First-principles data

α′-NaO₅V₂ by PET-OMat-S (machine-learned potential) -> volume 13.2 Å³/atom; vs experimental value: volume = 12.25 Å³/atom (295 K, diffraction)
Sb2S3 [R-3m], +2.4% biaxial strain in the (0001) plane, other dimensions held by HSE06 -> calculated smallest direct gap 0.661 eV; vs experimental value: unstrained Sb2S3 (Pnma): smallest direct gap = 1.72 eV (single crystal, optical absorption)